Within r2SCAN, Pb2HfO4 in P42/mbc, tetragonal is found to have a static dielectric constant of 16.

BiSbV2O8 in P2 (+4.5% biaxial strain in the (100) plane, other dimensions held) was studied in PBEsol, where its energy relative to the unstrained cell equals 10.68 meV/atom and its mean in-plane stress, positive in tension equals 2.165 GPa.

Within MACE-MPA-0 (machine-learned potential), Ge4S2SeTe in Cm, monoclinic (external pressure of 1.5 GPa) is found to have a volume of 23 Å³/atom.

Within PBEsol, NaRa2O6Br in Fm-3m, cubic is found to have a formation energy of -1.4 eV/atom.

Within PBEsol+DMFT, ZrNb2CN2 in Imm2, orthorhombic is found to have a computed band gap of 0.0 eV.

Mn2SnSe4 in Cmmm, orthorhombic (fixed Mn2SnS4 cell) was studied in PBEsol, where its density of states within about 0.2 eV of the Fermi level equals 0.316 states/eV per atom and its largest spin moment on one atom equals 3.798 μB.

Ta2NbVN4 in Pmm2, orthorhombic was studied in HSEsol, where its density of states within about 0.2 eV of the Fermi level equals 0.032 states/eV per atom.

CB4Cl6O in R3m (at 4.5 GPa) was studied in vdW-DF2, where its volume equals 18 Å³/atom. In experiments on CB4Cl6O (R3m) at ambient pressure, the volume is 22.69 Å³/atom (292 K, diffraction).

Within HISS, Ba4Au2AsP in P2/m, monoclinic is found to have a volume of 38 Å³/atom.

Heusler LuPd2Sn (shear strain of +0.75% between the [001] and [110] directions) was studied in r2SCAN+SOC, where its density of states within about 0.2 eV of the Fermi level equals 0.411 states/eV per atom, its mean Fermi velocity equals 6.025 10⁵ m/s, its energy relative to the unstrained cell equals 0.122 meV/atom and its shear stress equals 0.294 GPa.

Within PBEsol+D3(BJ), AlBP2 in R3m, rhombohedral is found to have a volume of 15 Å³/atom.

CaZrGeO5 in P-1, triclinic was studied in r2SCAN, where its formation energy equals -3.0 eV/atom.

Ag2BiSbSe4 in P2/m, monoclinic was studied in rev-vdW-DF2, where its bulk modulus equals 59 GPa.

akimotoite (magnesium metasilicate) in R-3, rhombohedral was studied in LDA, where its volume equals 9 Å³/atom. In experiments on it, the volume is 8.75 Å³/atom (diffraction).

Within TM, silver tetraiodomercurate(II) in P-42m, tetragonal is found to have a volume of 36 Å³/atom. When Ag2HgI4 (P-42m) is measured, the volume is 36.41 Å³/atom (diffraction).

Within HSE06, AgGaSe2O8 in C2/m, monoclinic is found to have a mean distance from the Ga site to its 6 nearest neighbours of 1.975 Å.

Within optB88-vdW, InGa3P4 in Amm2, orthorhombic is found to have a volume of 23 Å³/atom.

HgZnCdSe3 in Cc (+2% uniaxial strain along [010], other dimensions held) was studied in r2SCAN+D3(BJ)-ATM, where its computed band gap equals 0.6 eV.

Ga2Al2PAs3 in Cm, monoclinic was studied in r2SCAN+D3(BJ), where its lowest optical phonon at the zone centre (negative if imaginary) equals 72.08 cm⁻¹, its mean electronic relative permittivity equals 9.206 and its long-wavelength refractive index (mean over directions) equals 3.034.

Within PBEsol, KLiHgS2 in I-4m2 (remark: without LO-TO splitting) is found to have a highest zone-center phonon of 321 cm-1.

WO3 in P-421m (+0.75% biaxial strain in the (001) plane) was studied in PBEsol, where its lowest optical phonon at the zone centre (negative if imaginary) equals 43.13 cm⁻¹.

Cs2BiOF5 in I4mm, tetragonal was studied in HSE06, where its formation energy equals -2.2 eV/atom.

Within BEEF-vdW, Cs2K3NaH4F2 in C2, monoclinic is found to have a volume of 25 Å³/atom.

Ag2AlGaS4 in I-4 was studied in r2SCAN+D3(BJ)-ATM, where its static dielectric constant equals 8.

Within PBEsol+D3, KNa2Au3SbAs in R3m, rhombohedral is found to have a formation energy of -0.3 eV/atom.

K3F2Br in Immm was studied in r2SCAN, where its volume equals 25 Å³/atom.

Within LDA+U+SOC, CaMgAgLa in F-43m is found to have a density of states within about 0.2 eV of the Fermi level of 0.780 states/eV per atom.

Pb2Cl5F in I4mm, tetragonal was studied in vdW-DF (remark: doubtful: it relaxed to a cell whose proportions differ from the given one's by over 8%), where its electron effective mass equals 0.88 m_e.

HgZn2Se3 in Cc, monoclinic was studied in r2SCAN, where its formation energy equals -0.6 eV/atom.

Mg2Pb2S3Se in R3m, rhombohedral was studied in HSE06 (remark: without LO-TO splitting), where its highest zone-center phonon equals 335 cm-1.

Within vdW-DF-cx, CaRhF6 in R-3, rhombohedral is found to have a density of states within about 0.2 eV of the Fermi level of 0.912 states/eV per atom, a spin polarisation near the Fermi level of -96.83 % and a largest spin moment on one atom of 0.637 μB.

Within r2SCAN+D3(BJ), Nb2O2IBr3 in P1, triclinic (remark: doubtful) is found to have an electron effective mass of 0.91 m_e.